Q: What does r2SCAN+rVV10 give for CsCdScSe2S [Cmcm]?
A: The calculated band gap is 2.13 eV.

Task: estimate the DFT (r2SCAN) result for HgReV₆ [Pm3̄].
Answer: calculated band gap 0.00 eV

Q: What does hybrid DFT (HSE06) give for yttrium(III) chloride (YCl₃) [C2/m]?
A: The calculated band gap is 6.02 eV.

Task: estimate the DFT (r2SCAN) result for Ni₃Li₂H₄ [I4/mmm].
Answer: calculated band gap 0.00 eV

Q: What does DFT (r2SCAN) give for PdCo [P6̄m2]?
A: The calculated band gap is 0.00 eV.
In experiments on Pd0.5Co0.5 (alloy), the band gap is 0 eV (metallic, no gap).

Task: estimate the DFT (r2SCAN) result for Li2PbO2 [Pmn21] (no spin).
Answer: calculated band gap 2.65 eV

Task: estimate the hybrid DFT (HSE06) result for PbRaF₄ [P4/nmm].
Answer: calculated band gap 5.26 eV

Task: estimate the r2SCAN+rVV10 result for CrRbCl₃ [Pm3̄m].
Answer: calculated band gap 0.00 eV

Q: What does GW (G₀W₀@r2SCAN) give for BiIr₃Zr₃Sb₂ [P3m1] (start: r²SCAN)?
A: The calculated band gap is 1.58 eV.

Task: estimate the r2SCAN+D3 result for BiZn₂BaAs [Pnma].
Answer: calculated band gap 0.00 eV

Q: What does hybrid DFT (HSE06) give for TaTlCl₆ [F4̄3m]?
A: The calculated band gap is 3.73 eV.

Task: estimate the DFT (r2SCAN) result for Ga₂Se₂S [Cc].
Answer: calculated band gap 2.14 eV

Q: What does DFT (r2SCAN) give for TaBeB2 [Cmcm]?
A: The calculated band gap is 0.00 eV.

Task: estimate the DFT (r2SCAN) result for BaNa₂Ge₄ [I4̄2m].
Answer: calculated band gap 1.19 eV

Q: What does hybrid DFT (HSE06) give for LiKSi₂O₅ [P2₁]?
A: The calculated band gap is 6.68 eV.

Q: What does DFT-PBE give for Ga₄Au₄UCa [P4mm]?
A: The calculated band gap is 0.00 eV.

Task: estimate the hybrid DFT (HSE06) result for TlCl [P63/mmc].
Answer: calculated band gap 2.82 eV
In the lab, TlCl (cubic, Pm-3m) shows a band gap of 3.2 eV.

Task: estimate the hybrid DFT (HSE06) result for Ag₂TlPS₄ [I4̄2m].
Answer: calculated band gap 2.49 eV

Q: What does DFT (r2SCAN) give for PbCdPt [Pnma]?
A: The calculated band gap is 0.00 eV.

Task: estimate the r2SCAN+U result for Rb2VO3 [C2/m].
Answer: calculated band gap 1.84 eV

Q: What does hybrid DFT (HSE06) give for thorium nitride fluoride (ThNF) [Pmmn]?
A: The calculated band gap is 2.88 eV.
In experiments on ThNF (R-3m), the band gap is 3.0 eV (approximate experimental value).

Q: What does DFT-PBE give for MnS₃ [P2₁/m]?
A: The calculated band gap is 0.00 eV.

Task: estimate the HSEsol result for ThNa₂S₃ [C2/c].
Answer: calculated band gap 3.36 eV

Q: What does DFT (r2SCAN) give for CeRu5Al4 [C2/m]?
A: The calculated band gap is 0.00 eV.